Computed values

| crystal | space group | case | functional | remark | highest Γ-point phonon frequency [cm⁻¹] | lab value |
|---|---|---|---|---|---|---|
| C<sub>2</sub>VZr | R3m | - | MACE-MPA-0 (machine-learned potential) | without LO-TO splitting | 635 | - |
| zinc-blende InSb | F-43m | at 2 GPa | DFT (PBEsol) | without LO-TO splitting | 183 | InSb (zinc blende, F-43m) at ambient pressure: highest zone-centre phonon 180 cm⁻¹ (Raman spectroscopy) |
| LaO<sub>4</sub>P | I4<sub>1</sub>/amd | - | DFT (PBEsol) | without LO-TO splitting | 998 | LaO4P (P21/c): highest zone-centre phonon 1092 cm⁻¹ (powder, 295 K, infrared absorption) |
| ordered Ge<sub>0.5</sub>Sn<sub>0.5</sub>S<sub>0.5</sub>Se<sub>0.5</sub> | R3m | - | DFT (PBEsol) | without LO-TO splitting | 205 | - |
| BN | P-6m2 | - | rev-vdW-DF2 | without LO-TO splitting | 1350 | BN (hexagonal, AA' stacking, P63/mmc): highest zone-centre phonon 1366 cm⁻¹ (Raman spectroscopy) |
| ordered GaP<sub>0.75</sub>As<sub>0.25</sub> | P-4m2 | - | PET-OMAD-S (machine-learned potential) | without LO-TO splitting | 364 | - |
| AlNb | P-3m1 | - | DFT (PBEsol) | without LO-TO splitting | 344 | - |
| Bi<sub>2</sub>ClO<sub>4</sub>Y | P4/mmm | - | DFT (PBEsol) | without LO-TO splitting | 534 | - |